Calculated properties

| Formula | Space group | System | Functional | Remark | Calculated minimum direct band gap [eV] | measured |
|---|---|---|---|---|---|---|
| Bi5SbSeTe8 | Cm | - | PBE+D3(BJ) | doubtful: the gap is so narrow that the bands may be crossed or inverted | 0.054 | - |
| indium(I) chloride (InCl) | Cmcm | (001) facet, 20.3 Å thick layer | PBE | - | 1.909 | - |
| α-quartz silica | - | (0001) facet, 12.7 Å thick layer | HSE06@PBE | - | 5.755 | bulk SiO2 (P42/mnm): optical gap = 8.75 eV (single crystal, 290 K, optical absorption threshold) |
| Ca2ZnN2 (calcium zinc nitride) | I4/mmm | - | LDA | - | 1.003 | smallest direct gap = 1.9 eV (crystalline Ca2ZnN2, powder) |
| 4H-tin disulfide | - | 2D sheet, 3L | RPBE+D3 | - | 1.685 | bulk SnS2 (CdI2 type (C6), P-3m1): smallest direct gap = 2.88 eV (direct transition, optical absorption) |
| aragonite-type lead carbonate | - | - | HSE06@PBE | - | 4.631 | band gap = 4.4 eV |
| AlInO3 (aluminum indium oxide) | R3c | (11-20) facet, 10.4 Å thick layer | HSE06@PBE | - | 3.209 | - |
| O4SiSn | P2_1/c | (010) facet, 6.8 Å thick layer | GLLB-SC | - | 4.533 | - |
| Ba2ClP | R-3m | - | LDA | - | 0.827 | - |
| beta-silicon carbide | - | (110) facet, hydrogen-terminated film, 6.2 Å thick | r²SCAN | - | 2.889 | bulk SiC (3C, F-43m): smallest direct gap = 6.0 eV (298 K) |
| Ga3H2P3 | R3m | 2D sheet, 2L | optB88-vdW | - | 0.515 | - |
| CdSn2O3 | C2/m | (100) surface, 13.7 Å film | r²SCAN | - | 1.466 | - |
| ScAlN2 (scandium aluminum nitride) | P-6m2 | (11-20) facet, 3.5 Å thick layer | HSE06 | - | 2.176 | - |
| WMoTe4 (tungsten molybdenum telluride) | Cm | 2D sheet, 2L | HSE06 | - | 1.416 | - |
| MgZnSe2 (magnesium zinc selenide) | R3m | (11-20) facet, 4.0 Å thick layer | HSE06@PBE | - | 3.747 | - |
| SSeSn | Imma | (110) facet, 10.8 Å thick layer | r²SCAN | - | 0.853 | - |
| AlAsGa2Sb2 | Imm2 | (100) facet, 4.3 Å thick layer | PBE | - | 0.811 | - |
| beta-Si3N4 | P63/m | (0001) surface, 4.4 Å film | HSE06 | - | 2.653 | bulk Si3N4 (γ, spinel, Fd-3m): band gap = 5.05 eV |
| PbSSnTe | R3m | (11-20) facet, 4.4 Å thick layer | HSE06 | - | 1.941 | - |
| LiSbO2 | P4mm | sheet, 2 layers | LDA | - | 2.123 | - |
| cuprite (cuprous oxide) | - | (111) facet, 9.8 Å thick layer | HSEsol | - | 1.903 | bulk Cu2O (cuprite, Pn-3m): band gap = 2.17 eV (single crystal, 1.2 K, optical absorption) |
| AsCl2PSn2 | Pm | - | HSE06+D3(BJ)-ATM | - | 2.277 | - |
| cubic rubidium hexabromostannate | - | - | HSE06 | - | 2.333 | - |
| AlScGaN3 (aluminum scandium gallium nitride) | I4mm | (110) facet, 8.6 Å thick layer | PBEsol | - | 1.587 | - |